Calculated properties

## Mg4Sb2O (space group I4/mmm), (0 0 1) face, d_slab = 7.2 Å
GGA-PBEsol results
mean distance to the nearest neighbour: 2.419 Å
distance between the film's outermost nuclei: 4.455 Å
shortest distance between two atoms: 2.157 Å

## yttrium nickel borocarbide (space group I4/mmm)
GGA-PBE results
volume: 10.9 Å³ per atom

## K3B2Nb3O12 (space group P-62m)
r²SCAN results
density: 3.847 g/cm³
mean distance to the nearest neighbour: 1.843 Å
lattice constant a: 8.828 Å
lattice constant c: 3.898 Å
mean distance from Nb to its 6 nearest neighbours: 1.978 Å
experimental value: a = 8.779, c = 3.983 Å (diffraction)

## Fe2CoNi (space group P4/mmm)
DFT-LDA results
remark: doubtful: it includes the strain energy of another functional's geometry
formation energy: 0.11 eV per atom

## cobalt disilicide (space group R-3m), Co-site Pt, doped at 1 in 8, biaxially strained by -1% in the (111) plane
GGA-PBEsol results
lattice constant a: 3.719 Å
lattice constant c: 9.471 Å
mean distance from the doped site to its 8 nearest neighbours: 2.438 Å
change in volume per atom: 2.070 %

## ferroelectric orthorhombic zirconia, (1 0 0) face, d_slab = 10.4 Å
GGA-PBE results
remark: doubtful: it includes the strain energy of another functional's geometry
surface energy: 1.12 J/m²
experimental value: ZrO2 (monoclinic, P21/c): mean surface energy = 1.9 J/m² (surface enthalpy, derived from experimental data)

## alpha-GeSe (space group Pnma), sheet, 3 layers
rev-vdW-DF2 results
electron affinity: 3.82 eV
experimental value: GeSe (Pnma): electron affinity = 4.27 eV (ionisation energy less the band gap)

## rutile VO2 (space group P42/mnm), (100) surface, 9.1 Å film
GGA-PBEsol results
density of states within about 0.2 eV of the Fermi level: 0.392 states/eV per atom
spin polarisation near the Fermi level: 96.24 %

## CdHgBr4 (space group P-4m2), Ag substituting for Cd, under +2% of biaxial strain in the (001) plane, 1 in 4
PBE+D3(BJ) results
remark: doubtful: the moment doesn't fit the electron count, so bands are partly filled on this k-mesh
net spin moment of the cell: 0.843 μB
largest spin moment on one atom: 0.166 μB

## Ti3V2Si3 (space group P63/mcm), vanadium-site Mo, 1 out of 8
DFT-LDA results
density of states within about 0.4 eV of the Fermi level: 0.686 states/eV per atom

## Mn3Ga (space group P63/mmc), (0001) face, d_slab = 6.1 Å
DFT-LDA results
surface energy: 2.18 J/m²

## Co3Ag3Cu3InPd2 (space group P3m1)
GGA-PBEsol results
formation energy: 0.19 eV per atom

## MgZr3 (space group Pm-3m), (1 1 1) face, d_slab = 7.7 Å
EAM (force field) results
surface energy: 1.32 J/m²

## Y2Sc2AlN5 (space group R3m)
GGA-PBEsol results
lattice constant a: 3.231 Å
lattice constant c: 39.28 Å

## ordered Sb2Se1.5Te1.5 (space group C2/m)
PBE+D3(BJ) results
volume: 28.9 Å³ per atom

## monoclinic LiYO2 (space group P21/c)
SevenNet-0 (machine-learned potential) results
formation energy: -2.94 eV per atom

## L10 PtZn (space group P4/mmm), (1 1 0) face, d_slab = 10.2 Å
MACE-MPA-0 (machine-learned potential) results
surface energy: 1.46 J/m²

## Al2NP (space group R3m), P-site Ge, with 7.69% germanium
GGA-PBE results
theoretical gap between filled and empty levels: 0.000 eV

## MgCoF4 (space group Cmmm)
GGA-PBE results
remark: doubtful: it includes the strain energy of another functional's geometry
formation energy: -2.60 eV per atom

## TiV2H4 (space group I41/a)
r²SCAN results
formation energy: -0.32 eV per atom

## ordered NiGe0.5Si0.5 (space group P21/m), (0 1 0) face, d_slab = 3.4 Å
GGA-PBE results
density of states within about 0.2 eV of the Fermi level: 0.639 states/eV per atom

## TaW6 (space group C2/m), (001) surface, 14.0 Å film
GGA-PBE results
density of states within about 0.2 eV of the Fermi level: 0.585 states/eV per atom

## ScIn3O6 (space group R3), neutral vacancy on the In sublattice (site 1 of 3), cell size N_atoms = 30
DFT-LDA results
net spin moment of the cell: 3 μB
largest spin moment on one atom: 0.524 μB

## full-Heusler CrCo2Al, (1 1 0) face, d_slab = 8.0 Å
GGA-PBEsol results
remark: doubtful
theoretical band gap: 0.00 eV
experimental value: bulk CrCo2Al (L2_1, Fm-3m): band gap = 0 eV (metallic, no gap)